Computed values

Q: What does WC give for Ir3NiSi8 in Pmmm?
A: The calculated VBM–CBM gap is 0.00 eV.

Q: What does DFT (PBEsol) give for YScInN3 in P3m1 (+1.6% biaxial strain in the (10-10) plane, other dimensions held)?
A: The calculated VBM–CBM gap is 1.04 eV.

Task: estimate the B3LYP result for CdTiO3 in R3c (on the lattice of CdZrO3).
Answer: calculated VBM–CBM gap 4.35 eV
In the lab, unstrained CdTiO3 (phase not stated) shows a band gap of 2.8 eV.

Q: What does DFT (PBEsol) give for HfVO4 in P2_1/c (-0.8% uniaxial strain along [010])?
A: The calculated VBM–CBM gap is 0.00 eV.

Q: What does HSE06@PBE give for an atomically thin sheet of WPCl (+2% biaxial strain in its plane)?
A: The calculated VBM–CBM gap is 1.45 eV.

Q: What does HSE06@PBE give for In2GeSiO7 in Cm (+1.5% biaxial strain in the (100) plane)?
A: The calculated VBM–CBM gap is 3.82 eV.

Q: What does DFT (PBEsol) give for CdHgZnTe3 in P3m1 (remark: doubtful: the gap is so narrow that the bands may be crossed or inverted)?
A: The calculated VBM–CBM gap is 0.07 eV.

Q: What does PW91 give for ZrTi3O8 in Cm (+1% uniaxial strain along [100])?
A: The calculated VBM–CBM gap is 2.29 eV.

Q: What does DFT (PBE) give for HfWN2 in P3m1 (on the lattice of TiWN2)?
A: The calculated VBM–CBM gap is 0.00 eV.

Q: What does GLLB-SC give for ZrWO5 in Pm (-1% biaxial strain in the (001) plane)?
A: The calculated VBM–CBM gap is 2.24 eV.

Task: estimate the r2SCAN meta-GGA result for NbRuB in P-62m (+3% uniaxial strain along [11-20]).
Answer: calculated VBM–CBM gap 0.00 eV
In experiments on unstrained NbRuB (Pmma), the band gap is 0 eV (a metal, no gap).

Q: What does DFT (PBE) give for ramsdellite MnO2 in Pnma (-3% biaxial strain in the (001) plane)?
A: The calculated VBM–CBM gap is 0.73 eV.
In the lab, unstrained MnO2 (pyrolusite, P42/mnm) shows a band gap of 0.25 eV.

Task: estimate the HSEsol result for InGaSbAs in P3m1.
Answer: calculated VBM–CBM gap 0.00 eV

Task: estimate the DFT (PBE) result for MgLa2BiO6 in R-3.
Answer: calculated VBM–CBM gap 0.00 eV

Task: estimate the PBE+D3(BJ) result for NbMoSe3S in P3m1 (-1.5% biaxial strain in the (0001) plane).
Answer: calculated VBM–CBM gap 0.00 eV

Q: What does GFN1-xTB (tight binding) give for an atomically thin sheet of MoSe2 (+1% biaxial strain in its plane)?
A: The calculated VBM–CBM gap is 1.15 eV.